formula; space group; case; functional; remark; result; experiment
AlHTe; Pbca; -; a calculation of effective masses (r2SCAN on HSE06+D3's structure, without spin-orbit coupling); -; "density-of-states mass of the electrons 0.74 mₑ; density-of-states mass of the holes 2.23 mₑ; mean hole mass 1.01 mₑ; electrons' least distance to the next band, among the states near their edge 0.00 eV; electron mass in the lightest direction 0.21 mₑ; electron mass in the heaviest direction 1.06 mₑ"; -
HfTi2TaN4; C2/m; -; r2SCAN; -; bulk modulus 301 GPa; -
KBC5; P-6m2; carriers: electrons; HSE06; -; "electron mass in HSE06, in the lightest direction 0.11 mₑ; electron mass in HSE06, in the heaviest direction 12.17 mₑ; assured density-of-states mass of the electrons in HSE06 0.92 mₑ; complexity factor of the electrons in HSE06 15.4; assured complexity factor of the electrons in HSE06 12.9; least vertical distance from the electrons' band to the next, near its edge, in HSE06 0.00 eV"; -
NdLuSc2O6; Pmn21; -; a fit to the RPA's screening (on r2SCAN's bands); -; inverse range of the screening 1.45 Å⁻¹; -
PbSnO3; R-3; -; r2SCAN+rVV10; -; "density 7.58 g/cm³; energy above competing phases 30 meV/atom; cohesive energy 4.69 eV/atom"; PbSnO3 (phase not stated): density 8.1 g/cm³
CsBa2Bi2O7; I4/mmm; -; PBEsol; -; energy of formation -1.77 eV per atom; -
Cs2HfTaON3; Pbca; -; r2SCAN; -; volume 21.6 Å³ per atom; -
HgNO2; P21/c; -; HSE06; -; calculated band gap 3.27 eV; -
Al2S3; Pnma; -; r2SCAN; -; "lattice thermal conductivity along a at 300 K by the Boltzmann equation in r2SCAN 5.33 W/(m K); lattice thermal conductivity along b at 300 K by the Boltzmann equation in r2SCAN 15.11 W/(m K); lattice thermal conductivity along c at 300 K by the Boltzmann equation in r2SCAN 5.66 W/(m K); free path beyond which half of the heat is carried at 300 K by the Boltzmann equation in r2SCAN 49.9 nm; mean lattice thermal conductivity with one isotope of each element at 300 K by the Boltzmann equation in r2SCAN 8.74 W/(m K); share of the heat-carrying phonons' scattering that is by four-phonon collisions at 300 K by the Boltzmann equation in r2SCAN 4.4 %"; -
Pt4HgZn3; Pmmm; (401) surface; r2SCAN; -; surface energy 1.17 J/m²; -
Li2C2O4; P21/c; -; r2SCAN; -; bulk modulus 52 GPa; -
AlTi2O4; Fd-3m; -; PBEsol; -; net moment 0.00 μB per atom; -
VFeCoBe; F-43m; -; r2SCAN; -; net moment 0.00 μB per atom; -
NiCu3Ga4Al4; I-42m; -; r2SCAN; -; volume 15.4 Å³ per atom; -
MoRe2B; Cmcm; -; PBEsol; -; energy of formation -0.28 eV per atom; -
BiGeTe2; R-3m; -; r2SCAN+rVV10; -; "spin polarisation of the current, negative for the minority spin 0.00 %; root-mean-square Fermi velocity 11.48 10⁵ m/s; lowest plasma frequency of any direction 6.57 eV; resistivity times mean free path 10.4 10⁻¹⁶ Ω m²; resistivity times mean free path, along the best axis 7.3 10⁻¹⁶ Ω m²; resistivity times mean free path, along the worst axis 13.3 10⁻¹⁶ Ω m²"; -
delafossite LaCuO2; R-3m; temperature: 300; HSE06; -; lattice thermal conductivity along c at 300 K by the Boltzmann equation in HSE06 25.46 W/(m K); -
(114)-oriented MnFeNi2B4 surface; Imm2; -; r2SCAN; -; surface energy 2.27 J/m²; -
ScZr2N3; P-3m1; -; r2SCAN; -; "logarithmic mean energy of the phonons that couple in r2SCAN 32.1 meV; London penetration depth without defects in r2SCAN 42 nm; coherence length without defects in r2SCAN 81 nm; spread of the superconducting gap over the Fermi surface in r2SCAN 48 %; product of λ and the phonons' mean square energy in r2SCAN 1124 meV²"; -
LiIn2; Immm; -; r2SCAN, from the optical spectrum; -; plasma energy of the free electrons 7.19 eV; -
CaMnSiS4; P21; -; r2SCAN; -; calculated least direct gap 2.58 eV; -
AlN; P42/mnm; temperature: 300, grain: 20; r2SCAN; -; "lattice thermal conductivity in its best direction at 300 K by the Boltzmann equation in r2SCAN 320.70 W/(m K); mean lattice thermal conductivity with one isotope of each element at 300 K by the Boltzmann equation in r2SCAN 251.43 W/(m K); share of the heat-carrying phonons' scattering that is by four-phonon collisions at 300 K by the Boltzmann equation in r2SCAN 2.2 %; free path beyond which half of the heat is carried at 300 K by the Boltzmann equation in r2SCAN 307.1 nm; lattice thermal conductivity along a at 300 K by the Boltzmann equation in r2SCAN 216.47 W/(m K); lattice thermal conductivity along b at 300 K by the Boltzmann equation in r2SCAN 216.47 W/(m K)"; AlN (P63mc): thermal conductivity 285 W/(m K) (300 K)
Mo3Sb4AsTe2; I4/mmm; -; r2SCAN+rVV10; -; volume 21.4 Å³ per atom; -
CsGaS2-mC16; C2/c; (110) surface; r2SCAN+rVV10; -; surface energy 0.21 J/m²; -
(100)-oriented TiSi39C40 surface; Pm; -; r2SCAN; may be polar; surface energy 3.10 J/m²; -
SbOF; P21/c; -; r2SCAN+D4; -; volume 16.1 Å³ per atom; SbOF (Pnma): volume 16.62 Å³/atom (diffraction)
TiSe2S; P21/m; carriers: both; HSE06 with spin-orbit coupling where it matters, at 300 K; -; "density-of-states mass of the electrons in HSE06 1.62 mₑ; density-of-states mass of the holes in HSE06 2.08 mₑ"; -
Ga2Se5; I4/m; -; HSE06, on the structure from r2SCANh; -; electronic permittivity in HSE06 8.84; -
Ca3MgPd2Ag; Cmcm; -; r2SCAN; -; "mean linear thermal expansion at 300 K in the full quasi-harmonic approximation by r2SCAN 17.2 10⁻⁶/K; share of the positive part of the expansion at 300 K that modes with a negative Grüneisen parameter cancel, by r2SCAN 0.00 %"; -
AcCrO4; P21/c; -; r2SCAN+U; -; "density 6.45 g/cm³; energy above competing phases -31 meV/atom"; -
MgTe; F-43m; temperature: 300; Boltzmann equation in PET-MAD, on a structure that the potential relaxed and DFT didn't; -; "share of the lattice thermal conductivity that is tunnelling between modes at 300 K by the Boltzmann equation in a learned potential 1.08 %; share of the heat-carrying phonons' scattering that is by four-phonon collisions at 300 K by the Boltzmann equation in a learned potential 20.1 %; free path beyond which half of the heat is carried at 300 K by the Boltzmann equation in a learned potential 165.5 nm; lattice thermal conductivity along a at 300 K by the Boltzmann equation in a learned potential 16.80 W/(m K); lattice thermal conductivity along b at 300 K by the Boltzmann equation in a learned potential 16.80 W/(m K); lattice thermal conductivity along c at 300 K by the Boltzmann equation in a learned potential 16.80 W/(m K)"; -
(11-21)-oriented Cu15Zn8GeS24 surface; P3m1; -; r2SCAN; -; surface energy 0.60 J/m²; -